First-principles data

B19 PtV / r2SCAN meta-GGA / density of states within about 0.2 eV of the Fermi level 0.950 states/eV per atom / mean Fermi velocity 3.365 10⁵ m/s
B19 TiAu in Pmma, +0.5% biaxial strain in the (001) plane / AM05 / density of states within about 0.2 eV of the Fermi level 1.108 states/eV per atom / mean Fermi velocity 2.871 10⁵ m/s / spin polarisation near the Fermi level 10.13 % / largest spin moment on one atom 0.403 μB / energy relative to the unstrained cell 0.748 meV/atom / mean in-plane stress, positive in tension 1.202 GPa; vs experiment: unstrained TiAu (orthorhombic Pmma): ordered moment 0.15 μB (for Ti, neutron diffraction)
AgLa2Rh2 in P2/m, monoclinic, under biaxial strain of +2.4% in the (001) plane / DFT (PBEsol) (remark: doubtful: it relaxed to a cell whose proportions differ from the given one's by over 8%) / density of states within about 0.2 eV of the Fermi level 0.698 states/eV per atom / energy relative to the unstrained cell 10.82 meV/atom / mean in-plane stress, positive in tension 3.005 GPa
SrCuSn in P4/nmm / WC / density of states within about 0.2 eV of the Fermi level 0.542 states/eV per atom